formula	space group	system	measured	functional	remark	average electron effective mass [m0]
Na2CuCl3	I4/mmm, No. 139	-	-	r²SCAN	-	0.40
LiBaYICl5	P1	on the lattice of LiBaBiICl5	-	LDA	-	1.91
ZnWO4	P2/c, No. 13	-	-	r²SCAN	-	1.42
C4H20B4F2N2O6	P-1	at 3 GPa	-	r2SCAN+D3(BJ)	-	2.55
SbOBr	P4/nmm	-	-	HSE06+D3	-	0.35
BeCd6S7	R3	-	-	optPBE-vdW	-	0.15
Tl2PbMo2O8	R-3m, No. 166	-	-	r²SCAN	doubtful	1.84
C28H26Ge2	P-1, No. 2	-	-	PBEsol+D3(BJ)	-	3.25
orthorhombic Bi2S3	-	(100) in-plane biaxial strain of -1.5%	Bi2S3 (Pnma): electron mass 0.76 m_e (polycrystal, 3.4e+19 carriers per cm³, 295 K)	LDA	doubtful	0.38
C9H4Cl3IO	P-1	-	-	r2SCAN+D3(BJ)-ATM	doubtful	2.53
Ag4SiGeS6	P1, No. 1	-1% [100] uniaxial strain	-	PBEsol	-	0.15
SnSi5C6	R3, No. 146	-3% [0001] uniaxial strain, lateral dimensions fixed	-	LDA	-	0.33
Pb2ZnS2Se	Cmc21	-1% biaxial strain in the (001) plane	-	PBEsol	-	0.36
LiAlSe2	I-42d	-	-	HSE06	-	0.39
TlVF8	Amm2	-1% uniaxial strain along [001]	-	HSE06	-	0.55
MgCdS2	P3m1, No. 156	-	-	HSE06	-	0.22
C12H18Cd2Cl4N6Te2	P-1	-	-	r2SCAN+D4	doubtful	4.96
Lu2SSe2	Immm, No. 71	+1% [001] uniaxial strain	-	PBEsol	-	0.34
InB3N2As2	Pmm2, No. 25	-	-	r2SCAN+D3(BJ)	-	0.10
La2WO6	Pmn21	-2.25% biaxial strain in the (001) plane	-	optB88-vdW	-	1.48
GeAs4S7	P-3m1, No. 164	-	-	HSE06	-	0.23
B3P2As	P3m1, No. 156	-	-	TASK	-	0.29
C6H12N2O8	P-1, No. 2	-	-	r2SCAN+D3(BJ)	doubtful	5.81
H8TiP2F6	P-3m1, No. 164	-	-	rev-vdW-DF2	doubtful	6.42